At the DFT-PBEsol level, Cs4Cu3Ag in Pmm2 shows a G_VRH of 5.04 GPa, an aggregate Young's modulus Y (VRH) of 13.21 GPa, a maximum phonon frequency at Γ (simulation cell) of 228.0 cm-1, a polycrystalline Poisson's ratio ν (Hill average) of 0.310, a longitudinal wave speed cL in a polycrystal of 1.989 km/s and an isotropic aggregate VS of 1.044 km/s.

According to DFT-HSE06, Sn2Ge3C in P3m1 has an elastic-constant Debye temperature TD of 329.5 K.

Experiment gives Sc2O3 (Ia-3) a volume of 11.92 Å³/atom (diffraction). At the DFT-HSE06 level, Sc2O3 in R-3 shows a V/N of 12.3 Å3/atom.

At the DFT-HSE06 level, Cs4KClI4 in Immm shows a crystallographic density Dx of 3.418 g/cm³, an average nearest-neighbor distance of 3.657 angstrom, a length of lattice vector a of 5.227 angstrom, a lattice constant b of 7.712 angstrom, a unit-cell parameter c of 26.85 angstrom and an avg. distance from Cs to its 6 NNs of 3.821 angstrom.

At the MS-PBEl level, Ni5Sn in Cmmm shows a V/N of 11.8 Å3/atom.

According to DFT-r2SCAN, MgYZn2Pb in I-4m2 has a crystallographic density Dx of 6.952 g/cm³, an average nearest-neighbor distance of 2.691 angstrom, a length of lattice vector a of 4.293 angstrom, a unit-cell parameter c of 11.69 angstrom and an avg. NN distance at the Pb site (8 neighbors) of 2.906 angstrom.

At the DFT (LDA) level, Zr4AlGa in I422 (remark: doubtful: it includes the strain energy of another functional's geometry) shows an E_form of -0.40 eV atom⁻¹.

According to DFT-PBEsol, Ca3Ag2Zn2P4 in P-3m1 has an E_form of -0.73 eV atom⁻¹.

At the DFT (LDA) level, CsCd4P2As in P4/mmm (remark: doubtful: it includes the strain energy of another functional's geometry) shows an E_form of -0.17 eV atom⁻¹.

At the DFT-HSE06 level, Ca2In4S7O in R3m (remark: doubtful: it includes the strain energy of another functional's geometry) shows a mixing enthalpy with respect to Fd-3m CaIn2O4 and Fd-3m CaIn2S4 of 50.19 meV/atom.

At the MN12-SX level, MgAl2O4 in Imma (on the lattice of MgGa2O4) shows a calculated lowest direct bandgap of 6.228 eV.

At the OFR2 level, AgCuIn2Te4 in I-4 (at 2 GPa) shows a calculated Eg of 0.38 eV.

In the lab, unstrained SnO2 (rutile, P42/mnm) shows a band gap of 3.8 eV (powder, UV-vis-NIR diffuse reflectance). At the DFT-PBEsol level, rutile SnO2 in P4_2/mnm (-2% uniaxial strain along [001]) shows a calculated lowest direct bandgap of 1.055 eV.

At the PET-OMat-S (machine-learned potential) level, Sn2Pb2CGe3 in Pmm2 (remark: without LO-TO splitting) shows a highest Γ-point phonon frequency of 387 cm-1.

According to DFT-HSE06, InAu2AsS4 in P1 (on the lattice of InAu2AsSe4) has a calculated lowest direct bandgap of 2.285 eV.

At the DFT-r2SCAN level, Ga2Al3N3P2 in R3m (at 2.5 GPa) shows a relative volume variation of -1.816 %.